DFT results

monoclinic Cr3S4 by DFT (r2SCAN) -> volume 17.3 Å³ per atom [measured: volume = 15.71 Å³/atom (diffraction)]
PH2Cl (Pnma, No. 62) by r²SCAN+D4 -> density 1.67 g/cc, signed distance to the hull of all other phases (positive above) 98 meV per atom
GdMg (P4/mmm) by r²SCAN+rVV10 -> E_f -0.09 eV per atom
Cr2S2Cl (Pnma) by DFT (r2SCAN) -> density 3.55 g/cc, signed distance to the hull of all other phases (positive above) 39 meV per atom, cohesion energy 3.93 eV per atom